PBEsol run on intermetallic Zr₆WPd (space group I4/mmm, #139) (remark: without LO-TO splitting) finished: ω_max(Γ) = 194 1/cm
SevenNet-l3i5 (machine-learned potential) run on intermetallic Ti₂Co₃Ag₂ (space group R3m, #160) (remark: without LO-TO splitting) finished: ω_max(Γ) = 306 1/cm
PET-OMat-S (machine-learned potential) run on Ca2Zn4AlGa3 (space group C222) (remark: without LO-TO splitting) finished: ω_max(Γ) = 250 1/cm
r2SCAN run on rock-salt InSb (space group Fm3̄m, #225) (remark: without LO-TO splitting) finished: ω_max(Γ) = 101 1/cm; vs measured: InSb (zincblende, F-43m): highest zone-centre phonon = 179.6 cm⁻¹ (300 K, polarized micro-Raman)
PBEsol run on intermetallic SrLi₂Ag (space group Cmcm, #63) (remark: without LO-TO splitting) finished: ω_max(Γ) = 317 1/cm
PET-MAD-S 1.6+D3(BJ) (machine-learned potential) run on Cs3SbO4 (space group Imm2) (remark: without LO-TO splitting) finished: ω_max(Γ) = 741 1/cm
PET-OMat-S (machine-learned potential) run on beryllium mercury copper telluride (BeHgCuTe₃) (space group Imm2, #44) (remark: without LO-TO splitting) finished: ω_max(Γ) = 439 1/cm
PBEsol run on CoPd2PtNi4 (space group P4/mmm) (remark: without LO-TO splitting) finished: ω_max(Γ) = 263 1/cm
PET-OMAD-S (machine-learned potential) run on ZnInAsTe (space group R3m, #160) (remark: without LO-TO splitting) finished: ω_max(Γ) = 223 1/cm
SevenNet-l3i5 (machine-learned potential) run on Ga₂Al₃NSb₄ (space group R3m, #160) (remark: without LO-TO splitting) finished: ω_max(Γ) = 564 1/cm
PBEsol run on gallium aluminum indium nitride (Ga₄AlInN₆) (space group Cmmm, #65), -0.8% axial strain in the [001] direction (remark: without LO-TO splitting) finished: ω_max(Γ) = 699 1/cm
PET-OMat-S (machine-learned potential) run on intermetallic Ti₄CoAg₃ (space group P4/mmm, #123) (remark: without LO-TO splitting) finished: ω_max(Γ) = 247 1/cm